DFT results

r2SCAN run on Ti6CoS2 (No. 157), neutral V_Ti defect (12-fold site), 27-atom supercell, referenced to the pure elements finished: formation energy = 2.1 eV
vdW-DF-C09 run on CrIr3 (0001) surface (No. 194), 6.4 Å thick film (remark: doubtful: it includes the strain energy of another functional's geometry) finished: surface energy γ = 3.5 J/m2
r2SCAN run on PdNi5 (10-10) surface (No. 164), 8.8 Å thick film finished: magnetic moment = 0.7 Bohr magnetons per atom
r²SCAN+rVV10 run on In4Ga3N7 (No. 160), neutral In_Ga defect (site 1 of 3), 42-atom supercell, referenced to the pure elements finished: formation energy = 0.8 eV
PBEsol run on Sc5SnTe5 (C2/m), (010) surface, 8.7 Å film finished: calculated energy band gap = 0.0 eV
rev-vdW-DF2 run on TaNbSn3S7Se3 (No. 8) finished: ΔEf = -0.7 eV per atom
PBEsol+DMFT run on RbFeO6I (11-20) surface (No. 149), 5.0 Å thick film finished: largest paramagnetic-state d-shell local moment at long times = 3.736 μB, largest unscreened (instantaneous) d-shell local moment = 3.861 μB
r2SCAN run on keatite (SiO2) (P43212) finished: a = 7.517 Å [experiment: a = 7.462, c = 8.596 Å (powder, 298 K, synchrotron X-ray diffraction)]
PBEsol run on CsRbTlSb (Imm2), (010) surface, 9.3 Å film finished: E_vac − E_VBM = 2.3 eV
r2SCAN run on Si2C (I41/amd), (110) surface, 4.6 Å film (remark: doubtful: the gap is so narrow that the bands may be crossed or inverted) finished: calculated lowest direct band-gap energy E_dir = 0.374 eV
HISS run on WMoIr3Co3 (No. 187), neutral V_Co defect, 24 atoms per supercell finished: mean density of states in a window of roughly ±0.4 eV centred on EF = 0.286 states/eV per atom, spin polarization around the Fermi energy = -8.06 %, highest spin moment of any atom = 1.945 μB
r2SCAN run on L10 CoPt, Be_Pt defect, 1 in every 16 substituted finished: mean density of states in a window of roughly ±0.4 eV centred on EF = 0.802 states/eV per atom, spin polarization around the Fermi energy = -64.57 %, cell spin magnetic moment = 38.48 μB, highest spin moment of any atom = 2.179 μB